Calculated properties

* NaTaO2(OH)2 (Fdd2): r2SCAN+rVV10 formation enthalpy -2.18 eV per atom
* Cu2 Lu1 S4 Sc1 (#6): DFT (r2SCAN) high-frequency dielectric constant ε_∞ (r2SCAN) 8.52
* α-RhBi2: DFT (r2SCAN) density 11.63 g/cm³, ΔE vs. competing phases -39 meV atom⁻¹, cohesion energy 3.56 eV per atom, total density of states (TDOS) at E_F 0.17 per eV per atom [observed: density = 11.94 g/cm³ (α, X-ray)]
* H3IO2 (Cm): r2SCAN+D4 average volume per atom 15.0 Å³/atom
* K1 Rb1 Se1 (#216): r2SCAN+rVV10 formation enthalpy -1.27 eV per atom
* NaAuSb (P63/mmc): DFT (r2SCAN) total magnetic moment per atom 0.15 μB per atom
* Ge1 O3 Sr1 (#221): TASK excess of the minimum direct energy gap over E_g (DFT, TASK functional) 0.80 eV
* Ge3 I6 Si1 (#156): r2SCAN+rVV10 total magnetic moment per atom 0.00 μB per atom
* Ge1 Hg1 S4 Tl2 (#121): HSE06+D3 formation enthalpy -0.41 eV per atom
* half-Heusler MnNiAs, transition: Curie: PBE linear response, mean field linear-response mean-field estimate of the Curie point 1263 K
* CuFeOF3 (P21): r2SCAN+rVV10 density 4.84 g/cm³, cohesion energy 4.42 eV per atom
* Cl3 S1 V1 (#13): r2SCAN+U+rVV10 formation enthalpy -1.02 eV per atom
* Au2 Hg1 S2 (#15): r2SCAN+rVV10 density 8.60 g/cm³, ΔE vs. competing phases 89 meV atom⁻¹, cohesion energy 2.96 eV per atom
* Ba2 Bi1 Nd1 O6 (#225): DFT (PBE) average volume per atom 17.3 Å³/atom
* Fe2 O6 Os1 (#162): r2SCAN+U modulus of elasticity in shear 122.7 GPa, modulus of elasticity 313 GPa
* Cl2 I1 Nb1 Te1 (#13): r2SCAN+D4 average volume per atom 31.6 Å³/atom
* Cs2Li2(O2)(OH)2 (Immm): hybrid DFT (HSE06) calculated minimum direct band gap 3.96 eV
* Cd1 Li2 Mg1 Sb2 (#115): hybrid DFT (HSE06) formation enthalpy -0.57 eV per atom
* H5 Ir1 La1 (#71): DFT (r2SCAN) total magnetic moment per atom 0.00 μB per atom
* As1 H1 Mn1 O4 (#11): r2SCAN+U formation enthalpy -1.50 eV per atom [observed: As1 H1 Mn1 O4 (phase not stated): formation enthalpy = -1102.5 kJ/mol (single crystal, 298.15 K)]
* As2 Be1 Ca1 (#44): DFT (r2SCAN) formation enthalpy -0.79 eV per atom
* cubic perovskite CsCdBr3 (#221): DD-r2SCANH with spin-orbit coupling calculated band gap 3.04 eV [observed: CsCdBr3 (P63/mmc): optical gap = 4.1 eV (experimental value quoted from earlier work)]
* Cr1 F6 Li2 (#14): r2SCAN+U average volume per atom 10.2 Å³/atom [observed: volume = 10.38 Å³/atom (diffraction)]
* Li3 Mn1 Sb2 (#115): DFT (r2SCAN) maximum local magnetic moment 4.08 Bohr magnetons, J_s 0.37 T, magnitude of the spin polarisation P at the Fermi energy 100 %, energy of the lowest non-ferromagnetic order relative to the ferromagnetic state 39 meV per magnetic atom
* Al1 Cs1 S4 Si1 (#82): hybrid DFT (HSE06) calculated minimum direct band gap 4.71 eV
* La2 O9 Tc3 (#164): DFT (r2SCAN) average volume per atom 13.0 Å³/atom
* O4 V1 Y1 (#141): r2SCAN+U calculated band gap 3.37 eV [observed: band gap = 3.7 eV (phosphor host, Eu activated)]
* Ta3Os9Si3B2 (P-62m): DFT (r2SCAN) average volume per atom 13.3 Å³/atom
* Th2VS5 (C2/c): DFT (r2SCAN) bulk modulus K 91 GPa
* Lu2 Pb1 Se4 (#63): HSE06+D3 average volume per atom 25.6 Å³/atom
* Au1 Cl6 Cs2 Li1 (#12): hybrid DFT (HSE06) calculated band gap 1.78 eV
* Cr1 F2 K1 O1 (#123): DFT (PBE) calculated band gap 0.00 eV